DFT results

Calculations on Li$_{3}$Sr$_{2}$TaN$_{4}$ (Pnnm, #58) with r2SCAN meta-GGA yield a shear modulus of 55.2 GPa, a Young's modulus of 138 GPa, a Poisson ratio of 0.25, a density of 5.29 g/cm³, a hydrostatic bulk modulus of 92.6 GPa and a universal anisotropy index of 0.13.
In the lab, LaCu3Fe4O12 (Im-3) shows a bulk modulus of 133 GPa (volume against hydrostatic pressure). Calculations on LaCu$_{3}$Fe$_{4}$O$_{12}$ (Im$\bar{3}$, #204) with r2SCAN+U yield a shear modulus of 103 GPa, a Young's modulus of 264 GPa, a Poisson ratio of 0.29, a density of 6.04 g/cm³, a hydrostatic bulk modulus of 206 GPa and a universal anisotropy index of 0.00.
Calculations on Ba$_{2}$GeSbAs (P2$_{1}$/m, #11) with r2SCAN+rVV10 yield a shear modulus of 7.5 GPa, a Young's modulus of 20.5 GPa, a Poisson ratio of 0.37, a density of 5.08 g/cm³, a hydrostatic bulk modulus of 23.0 GPa and a universal anisotropy index of 3.9.
Calculations on ScZr$_{3}$Al$_{8}$ (R3m, #160) with r2SCAN meta-GGA yield a shear modulus of 98.1 GPa, a Young's modulus of 229 GPa, a Poisson ratio of 0.17, a density of 4.19 g/cm³, a hydrostatic bulk modulus of 115 GPa and a universal anisotropy index of 0.01.
With r2SCAN meta-GGA, we obtain for Pr3Os (Pnma) a shear modulus of 18.4 GPa, a Young's modulus of 49.0 GPa, a Poisson ratio of 0.33, a density of 8.36 g/cm³, a hydrostatic bulk modulus of 48.3 GPa and a universal anisotropy index of 0.70.
Calculations on K$_{3}$Co$_{2}$F$_{7}$ (C2, #5) with r2SCAN+U yield a shear modulus of 28.5 GPa, a Young's modulus of 74.3 GPa, a Poisson ratio of 0.30, a density of 3.50 g/cm³, a hydrostatic bulk modulus of 62.2 GPa and a universal anisotropy index of 0.43.
In the lab, LiCrP2O7 (P21) shows a density of 3.09 g/cm³ (calculated from X-ray cell, X-ray diffraction). Calculations on LiCrP$_{2}$O$_{7}$ (P2$_{1}$, #4) with r2SCAN+U yield a shear modulus of 54.9 GPa, a Young's modulus of 133 GPa, a Poisson ratio of 0.21, a density of 3.07 g/cm³, a hydrostatic bulk modulus of 70.1 GPa and a universal anisotropy index of 0.85.
When SnS (Pnma) is measured, the shear modulus is 14.5 GPa (ultrasonic pulse echo), the Young's modulus is 39.6 GPa (ultrasonic pulse echo), the Poisson's ratio is 0.37 (ultrasonic pulse echo) and the bulk modulus is 36.6 GPa (synchrotron powder XRD under pressure). When SnS (orthorhombic, Pnma) is measured, the density is 5.2 g/cm³. With r2SCAN meta-GGA, we obtain for NaCl-type SnS a shear modulus of 33.4 GPa, a Young's modulus of 84.2 GPa, a Poisson ratio of 0.26, a density of 5.10 g/cm³, a hydrostatic bulk modulus of 58.5 GPa and a universal anisotropy index of 1.6.
Measurements on GeF4 (I-43m) find a density of 3.148 g/cm³ (solid). With r2SCAN+rVV10, we obtain for GeF4 (I-43m) a shear modulus of 5.1 GPa, a Young's modulus of 13.7 GPa, a Poisson ratio of 0.34, a density of 3.37 g/cm³, a hydrostatic bulk modulus of 14.4 GPa and a universal anisotropy index of 3.1.
Calculations on Ti$_{4}$Bi$_{2}$P (I4/mcm, #140) with r2SCAN meta-GGA yield a shear modulus of 53.8 GPa, a Young's modulus of 135 GPa, a Poisson ratio of 0.25, a density of 7.98 g/cm³, a hydrostatic bulk modulus of 90.0 GPa and a universal anisotropy index of 0.04.
With r2SCAN meta-GGA, we obtain for Mo$_{2}$RhPt$_{6}$ (C2/m, #12) a shear modulus of 123 GPa, a Young's modulus of 323 GPa, a Poisson ratio of 0.31, a density of 18 g/cm³, a hydrostatic bulk modulus of 286 GPa and a universal anisotropy index of 0.49.
Calculations on Ti$_{2}$Ir$_{3}$In (P4/mmm, #123) with r2SCAN meta-GGA yield a shear modulus of 89.8 GPa, a Young's modulus of 236 GPa, a Poisson ratio of 0.31, a density of 14 g/cm³, a hydrostatic bulk modulus of 212 GPa and a universal anisotropy index of 0.21.